When LiNbO3-type TiMnO3 (biaxially strained by +3% in the (0001) plane) is calculated with MACE-MPA-0 (machine-learned potential), the volume is 11.8 Å³/atom. Experimentally, unstrained TiMnO3 (R-3) has a volume of 10.89 Å³/atom (diffraction).
We ran MACE-MPA-0 (machine-learned potential) on tetragonal ordered Cd0.8Hg0.2Se (#82) and found that its volume is 30.5 Å³/atom.
We ran r²SCAN on tetragonal ordered Hf0.75Ti0.25O2 (#115) and found that its volume is 10.7 Å³/atom.
We ran PET-OMat-S (machine-learned potential) on ScLuO3 (P3m1) (-2% uniaxial strain along [1-100]) and found that its volume is 12.1 Å³/atom.
We ran PET-OMat-S (machine-learned potential) on Pb2SnS2Te (Immm) (-1.5% biaxial strain in the (001) plane) and found that its volume is 28.4 Å³/atom.
We ran PET-MAD-S 1.6 (machine-learned potential) on rhombohedral double perovskite TaBiBa2O6 (biaxially strained by +2% in the (0001) plane) and found that its volume is 16.1 Å³/atom.
We ran rev-vdW-DF2 on hexagonal Ga2SbCl (#187) and found that its volume is 28.4 Å³/atom.
We ran MACE-MPA-0 (machine-learned potential) on monoclinic ordered NiGe0.25Si0.75 (#6) (biaxially strained by -1% in the (001) plane) and found that its volume is 12.4 Å³/atom.
We ran SevenNet-0+D3(BJ) (machine-learned potential) on cubic MgZnIr4O8 (magnesium zinc iridium oxide) (#216) and found that its volume is 11.5 Å³/atom.
We ran PBE+D4 on 2H-SiC and found that its volume is 10.3 Å³/atom. In the lab, SiC (P63mc) shows a volume of 10.34 Å³/atom (diffraction).
We ran PET-OMAD-S (machine-learned potential) on trigonal Au3CdPb intermetallic (#156) ([11-20] axis strained uniaxially by -1%) and found that its volume is 21.5 Å³/atom.
When rhombohedral PbRe2O6 (lead rhenium oxide) (#166) ([0001] axis strained uniaxially by +1.2%) is calculated with PBE, the volume is 13.8 Å³/atom.
When C14 Os2Hf is calculated with MACE-MPA-0 (machine-learned potential), the volume is 16.8 Å³/atom.
We ran SevenNet-0 (machine-learned potential) on rhombohedral FePtNi2 intermetallic (#166) and found that its volume is 12.4 Å³/atom.
We ran MACE-MPA-0 (machine-learned potential) on Sn2Ge3C3 (P3m1) and found that its volume is 17.3 Å³/atom.
We ran PET-OMat-S (machine-learned potential) on tetragonal Ca2FeVO6 (calcium iron vanadium oxide) (#123) and found that its volume is 11.4 Å³/atom.